Calculated properties

With r2SCAN, we obtain for rhombohedral KNaTa<sub>2</sub>O<sub>6</sub> (space group R3) a V/N of 14.0 A^3/atom.
With MACE-MPA-0 (machine-learned potential), we obtain for L12 Ni<sub>3</sub>Pd (space group Pm-3m) a V/N of 12.1 A^3/atom.
With PBEsol, we obtain for hexagonal Ta<sub>2</sub>NbN<sub>3</sub> (space group P-62m) a V/N of 11.2 A^3/atom.
Calculations on monoclinic ordered AlAs<sub>0.2</sub>Sb<sub>0.8</sub> (space group Cm) with AM05 yield a V/N of 28.2 A^3/atom.
Experiment gives TiS2 (P-3m1) a volume of 18.96 Å³/atom (diffraction). Calculations on trigonal titanium(IV) sulfide (space group P-3m1) with LDA yield a V/N of 17.3 A^3/atom.
Measurements on NaCrSe2 (R-3m) find a volume of 20.34 Å³/atom (4 K, diffraction). Calculations on rhombohedral NaCrSe<sub>2</sub> (space group R-3m) with LDA yield a V/N of 19.4 A^3/atom.
Experimentally, SiO2 (P3221) has a volume of 12.55 Å³/atom (diffraction). With Tersoff (force field), we obtain for α-quartz silicon dioxide a V/N of 13.7 A^3/atom.
Calculations on orthorhombic TiTaSiGe (space group Pmn2<sub>1</sub>) with PBE yield a V/N of 16.2 A^3/atom.
Calculations on triclinic Y<sub>4</sub>TiNi<sub>3</sub>O<sub>12</sub> (space group P-1) with PBE yield a V/N of 11.1 A^3/atom.
With PBE, we obtain for tetragonal Pd<sub>8</sub>PI (space group P-4) a V/N of 16.6 A^3/atom.
With r2SCAN, we obtain for cubic ordered CdTe<sub>0.75</sub>Se<sub>0.25</sub> (space group P-43m) a V/N of 33.6 A^3/atom.
Calculations on TaCrC2 (space group P-6m2) with PET-OMAD-S (machine-learned potential) yield a V/N of 11.4 A^3/atom.
With PBE+D3(BJ), we obtain for PtNiO4 (space group C2/m) a V/N of 11.2 A^3/atom.
Calculations on triclinic Ag<sub>2</sub>Mg<sub>4</sub>Ga<sub>2</sub>Se<sub>3</sub>S<sub>5</sub> (space group P1) with PET-MAD-S 1.6 (machine-learned potential) yield a V/N of 23.4 A^3/atom.
With GFN1-xTB (tight binding), we obtain for Al4As3P (space group Pm) a V/N of 21.5 A^3/atom.
Calculations on Al2GaInPAs3 (space group Amm2, no. 38) with PBEsol yield a V/N of 23.4 A^3/atom.
Calculations on monoclinic SnPtSe<sub>4</sub> (space group C2/m) with r²SCAN+rVV10 yield a V/N of 24.3 A^3/atom.
Calculations on Janus SnSSe with PBE+D3(BJ) yield a V/N of 23.9 A^3/atom.
With PET-OMat-S (machine-learned potential), we obtain for trigonal ScCuTe<sub>2</sub> (space group P3m1) a V/N of 26.3 A^3/atom.
In experiments on Sn (Fd-3m), the volume is 34.19 Å³/atom (diffraction). With PBE, we obtain for gray tin (tin) a V/N of 36.7 A^3/atom.
As measured, SrPbO3 (Pnma) has a volume of 14.54 Å³/atom (diffraction). With AM05, we obtain for SrPbO3 (space group Imma) a V/N of 14.9 A^3/atom.
Calculations on monoclinic MnSnSbAsO<sub>8</sub> (space group Cm) with PET-OMat-S (machine-learned potential) yield a V/N of 14.2 A^3/atom.
Calculations on Hf2TiS6 (space group C2/m) with PET-MAD-S 1.6+D3(BJ) (machine-learned potential) yield a V/N of 21.2 A^3/atom.
With MACE-MPA-0 (machine-learned potential), we obtain for RuHfSr2O6 (space group I4/m, no. 87) a V/N of 13.3 A^3/atom.
With PET-OMAD-S (machine-learned potential), we obtain for TaMo5 (space group P4/mmm) a V/N of 15.7 A^3/atom.
Experiment gives C (P63/mmc) a volume of 8.82 Å³/atom (diffraction). With LDA, we obtain for graphite (carbon) (space group P6<sub>3</sub>/mmc) a V/N of 8.6 A^3/atom.
Calculations on tetragonal ordered Hg<sub>0.2</sub>Mg<sub>0.8</sub>Te (space group I-4) with r2SCAN yield a V/N of 34.1 A^3/atom.
With PET-MAD-S 1.6 (machine-learned potential), we obtain for cubic ordered Sc<sub>0.75</sub>In<sub>0.25</sub>N (space group Pm-3m) a V/N of 11.7 A^3/atom.
Calculations on AlIn3N4 (space group Pm-3m) with PBEsol yield a V/N of 11.6 A^3/atom.
Calculations on monoclinic ordered W<sub>0.5</sub>Mo<sub>0.5</sub>Te<sub>2</sub> (space group C2/m) with rev-vdW-DF2 yield a V/N of 25.4 A^3/atom.
In experiments on Hg2SnSe4 (I-4), the volume is 27.55 Å³/atom (diffraction). With PET-OMAD-S (machine-learned potential), we obtain for Hg2SnSe4 (space group C2) a V/N of 27.6 A^3/atom.
With r2SCAN, we obtain for WTiO4 (space group Pmmm) a V/N of 10.9 A^3/atom.